Computed values

compound & space group & case & theory & remark & result & experiment \\
\hline
PbMgSSe & R3m & (11-20) surface plane, 8.0 Å film & optB88-vdW & - & calculated VBM–CBM gap 1.77 eV & - \\
Hf2Ta3NbN6 & P-6m2 & neutral Ta-on-Hf antisite, 48-atom cell & DFT (PBEsol) & - & near-Fermi-level density of states (DOS, window half-width ≈ 0.4 eV) 0.268 states/eV per atom & - \\
wurtzite zinc oxide & - & (10-10) surface plane, 8.5 Å film & HSE06@PBE & - & conduction band minimum below the vacuum level 4.71 eV & electron affinity 4.6 eV ((10-10) face) \\
HfMoCN & P3 & W substituting for Mo (6-fold site), 1 in 9 & DFT (PBEsol) & - & cell parameter a 5.262 Å; unit-cell edge length c 5.834 Å; average distance from the impurity site to the 6 nearest atoms 2.131 Å; per-atom volume change ΔV/V$_0$ 0.041 % & - \\
RhMnS$_4$ & P2$_1$/c & - & DFT (PBEsol) & doubtful & near-Fermi-level density of states (DOS, window half-width ≈ 0.4 eV) 0.177 states/eV per atom & - \\
AuBi$_2$ & - & (111) slab, about 8 Å thick & DFT (PBEsol) & - & near-Fermi-level density of states (DOS, window half-width ≈ 0.2 eV) 0.477 states/eV per atom & - \\
Bi2Te3 & R-3m & I substituting for Te (3-fold site), 1 in 21 & PBE+D3(BJ) & - & cell parameter a 4.434 Å; unit-cell edge length c 29.93 Å; average distance from the impurity site to the 3 nearest atoms 3.243 Å; per-atom volume change ΔV/V$_0$ 1.029 % & - \\
Ag2AlGaS4 & I-4 & neutral Al-on-Ga antisite, 32-atom cell & r2SCAN meta-GGA & - & calculated widest gap in the density of states around E$_F$ 2.123 eV; calculated energy of the lowest unoccupied state relative to the highest occupied state 2.123 eV & - \\
Ag$_2$CuAl$_2$ & Immm & - & EAM (force field) & doubtful: it relaxed to a cell whose proportions differ from the given one's by over 8% & average volume per atom 15.9 Å3/atom & - \\
Nb2GeS & Imm2 & (010) surface, 6.9 Å film & optB86b-vdW & - & near-Fermi-level density of states (DOS, window half-width ≈ 0.2 eV) 0.500 states/eV per atom & - \\
GaAl$_5$As$_6$ & P3m1 & gallium-site cadmium (CdGa), 1 in 4 & DFT (PBEsol) & doubtful: the moment doesn't fit the electron count, so bands are partly filled on this k-mesh & net μ$_{spin}$ per cell 0.556 μ_B; largest local spin magnetic moment μ$_{spin}$ 0.054 μ_B & - \\
LuScY$_2$O$_6$ & Cm & - & DFT (PBEsol) & - & relative permittivity ε$_r$ (electronic contribution, averaged over directions) 4.299; isotropically averaged refractive index n(λ → ∞) 2.073 & - \\
TaNb$_5$N$_6$ & P-62m & - & DFT (PBE) & - & bulk modulus B$_0$ 317 GPa & - \\
SnGeSi$_2$O$_8$ & P1 & - & r2SCAN meta-GGA & doubtful: it includes the strain energy of another functional's geometry & formation energy from the elements -2.25 eV/atom & - \\
ordered Ta$_{0.5}$Nb$_{0.5}$C & P4/mmm & (110) surface plane, 6.7 Å film & r²SCAN+D3(BJ) & - & calculated VBM–CBM gap 0.00 eV & - \\
InGaNSb & P3m1 & (11-20) surface, 7.8 Å film & vdW-DF-C09 & doubtful: it includes the strain energy of another functional's geometry & surface energy σ 0.36 J m⁻² & - \\
ZrSi2N4 & Pm & - & DFT (PBE) & - & cell parameter a 7.856 Å; unit cell dimension b 3.087 Å; unit-cell edge length c 7.864 Å; β (conventional cell) 114.1 deg & - \\
VSiC$_2$ & R3m & - & PET-OMat-S (machine-learned potential) & - & bulk modulus B$_0$ 196 GPa & - \\
HfSiC$_2$ & P3m1 & carbon-site phosphorus (PC) (next to 1 Si), 1 in 16 & DFT (PBE) & - & net μ$_{spin}$ per cell 0.997 μ_B; largest local spin magnetic moment μ$_{spin}$ 0.123 μ_B & - \\
ordered Sn$_{0.25}$Si$_{0.75}$ & P3m1 & (11-20) surface plane, 4.0 Å film, hydrogen-capped & LAK & - & calculated VBM–CBM gap 3.27 eV & - \\
RbO & Immm & - & PBE+D3(BJ) & - & average volume per atom 22.3 Å3/atom & - \\
AgBi$_2$S$_3$Br & P2$_1$/m & (010) surface plane, 8.0 Å film & DFT (PBEsol) & - & conduction band minimum below the vacuum level 4.34 eV & - \\
Ni$_2$Ga$_3$ & P-3m1 & - & PET-OMat-S (machine-learned potential) & - & formation energy from the elements -0.40 eV/atom & - \\
Ru3Co4 & C2/m & (100) surface, 12.4 Å film & r2SCAN meta-GGA & - & E$_{vac}$ − E$_F$ 4.85 eV & - \\